{"compound": "Rh2O3(II)-type iron sesquioxide", "space_group": "Pbcn", "method": "r2SCAN+U+rVV10", "formation energy per atom [eV atom⁻¹]": -1.66, "experiment": "Fe2O3 (trigonal, R-3c): formation enthalpy = -822.2 kJ/mol (293 K)"}
{"compound": "KCu3S2", "space_group": "P63/mmc", "method": "DFT-HSE06", "cell volume per atom [Å3/atom]": 26.7, "experiment": "KCu3S2 (C2/m): volume = 18.23 Å³/atom (diffraction)"}
{"compound": "Sr5As3H", "space_group": "P63/mcm", "method": "r2SCAN+rVV10", "crystallographic density Dx [g/cc]": 4.52, "energy relative to the most stable decomposition products [meV/atom]": -32, "cohesive energy [eV atom⁻¹]": 3.64}
{"compound": "SrCa3Mn2O8", "space_group": "P4mm", "method": "r2SCAN+U", "cell volume per atom [Å3/atom]": 11.8}
{"compound": "PbCo(TeO3)2", "space_group": "P21", "method": "r2SCAN+U", "net magnetization [μB per atom]": 0.00}
{"compound": "Ta2OsIrSb2", "space_group": "I-42d", "method": "DFT-PBE", "cell volume per atom [Å3/atom]": 20.2}
{"compound": "Na4Ti3O6", "space_group": "R-3m", "method": "DFT-r2SCAN", "remark": "the magnetic order is undecided", "maximum atomic magnetic moment μ_max [Bohr magnetons]": 0.68, "Js [T]": 0.07, "modulus of the electron spin polarization P(EF) [%]": 30, "energy of the lowest non-ferromagnetic order relative to the ferromagnetic state [meV per magnetic atom]": -1}
{"compound": "elemental antimony (Sb)", "space_group": "P6/mmm", "method": "DFT-PBE", "net magnetization [μB per atom]": 0.00}
{"compound": "CsBiSe2", "space_group": "P21/c", "method": "r2SCAN+rVV10", "crystallographic density Dx [g/cc]": 5.69, "cohesive energy [eV atom⁻¹]": 3.07}
{"compound": "Rb2NaInF6", "space_group": "Fm-3m", "method": "DFT-HSE06", "computed min. direct gap [eV]": 7.80}
{"compound": "CoFeO2(OH)2", "space_group": "P21/c", "method": "r2SCAN+rVV10", "maximum atomic magnetic moment μ_max [Bohr magnetons]": 3.77, "Js [T]": 0.00, "energy of the lowest non-ferromagnetic order relative to the ferromagnetic state [meV per magnetic atom]": -178}
{"compound": "Ruddlesden–Popper Cs2SnI2Cl2", "space_group": "I4/mmm", "method": "an optimally tuned hybrid with spin-orbit coupling", "computed E_gap [eV]": 2.80, "experiment": "band gap = 2.62 eV"}
{"compound": "NdRu3Si2", "space_group": "P6/mmm", "method": "DFT-r2SCAN", "remark": "4f moments left out; the magnetic order is undecided", "net magnetization [μB per atom]": 0.00}
{"compound": "TiCo2Al5", "space_group": "I4/mmm", "method": "DFT-r2SCAN", "formation energy per atom [eV atom⁻¹]": -0.47}
{"compound": "delta-uranyl oxide", "method": "r2SCAN+U", "crystallographic density Dx [g/cc]": 6.68, "experiment": "density = 6.69 g/cm³ (δ, cubic)"}
{"compound": "BaZnS2", "space_group": "Cmc21", "method": "HSEsol", "computed E_gap [eV]": 2.76}